Simulation summary

Formula & Space group & Functional & Calculated band gap [eV] & measured \\
\hline
CsAlTiO4 & F-43m & r²SCAN & 5.00 & - \\
WPb$_3$N$_4$ & I$\bar{4}$3m & r²SCAN & 1.16 & - \\
HfSbTe & P4/nmm & r2SCAN+D4 & 0.00 & - \\
LiAsP$_2$S$_6$ & R3 & DD-r2SCANH with spin-orbit coupling & 2.67 & - \\
RaGeO$_3$ & P2$_1$2$_1$2$_1$ & DD-r2SCANH with spin-orbit coupling & 6.75 & - \\
Sr$_2$BaGe$_3$O$_9$ & P$\bar{1}$ & HSE & 5.10 & - \\
GaIn$_2$SiS$_3$ & P$\bar{3}$m1 & HSE06+D3 & 1.64 & - \\
SnAl$_3$LiSb$_2$ & Imm2 & DD-RSH-CAM with spin-orbit coupling & 1.01 & - \\
K$_2$MgFeC$_6$N$_6$ & P2$_1$/c & HSE & 6.06 & - \\
ordered Ge$_{0.5}$Si$_{0.5}$As & Cm & DD-RSH-CAM with r2SCAN's spin-orbit coupling & 1.95 & - \\
GdTaO3 & Amm2 & r²SCAN & 1.78 & - \\
CoPaGe & Pnma & HSE & 0.49 & - \\
Bi12WMo3Te2O36 & P1 & HSE & 3.11 & - \\
GaInFe$_4$Ta$_2$ & P4/mmm & HSE & 0.00 & - \\
Cu$_2$YLuO$_4$ & P$\bar{3}$m1 & r²SCAN & 2.88 & - \\
Ba3Al6Si2O16 & C2 & HSE & 5.96 & - \\
Mo$_3$V$_2$O$_{14}$ & P3 & DD-r2SCANH with spin-orbit coupling & 3.71 & - \\
InI3 & P21/c & r²SCAN & 2.67 & optical gap = 2.71 eV (from a Tauc plot for indirect transitions, at an unstated temperature, by diffuse reflectance, on a powder) \\
NOF$_6$B & C2 & HSE & 4.00 & - \\
Ru$_2$Ni$_2$La$_2$PbSrO$_{12}$ & P1 & HSE & 2.06 & - \\
AgCuNiO4 & P2/m & HSE & 0.16 & - \\
CaAl2O4 & P21 & HSE & 6.01 & - \\
ZrGe & Cmcm & r²SCAN & 0.00 & ZrGe (Pnma): band gap = 0 eV (metallic, no gap) \\
Cu3Ag3Sn3GeSi6P12 & R3m & HSE & 0.57 & - \\
ZnSi$_3$ON$_4$ & C2/m & HSE & 4.75 & - \\
TiZr$_3$Ba$_4$O$_{12}$ & P4/mmm & DD-r2SCANH with spin-orbit coupling & 3.98 & - \\
ordered Zr$_{0.5}$Ti$_{0.5}$O$_2$ & P2$_1$ & DD-r2SCANH with spin-orbit coupling & 4.46 & Zr0.5Ti0.5O2 (alloy, Pbcn): band gap = 3.65 eV (diffuse reflectance at room temperature) \\
Ti2GeO6 & P42/mnm & r²SCAN & 1.75 & - \\
VLi$_2$HO$_2$ & P$\bar{3}$m1 & HSE & 2.51 & - \\
AlCoO$_3$ & R3c & HSE & 3.89 & - \\
RhNi$_6$Li$_2$H$_9$ & P$\bar{3}$1m & r²SCAN & 0.00 & - \\
ZnGa2SnN4 & Pc & HSE & 2.18 & - \\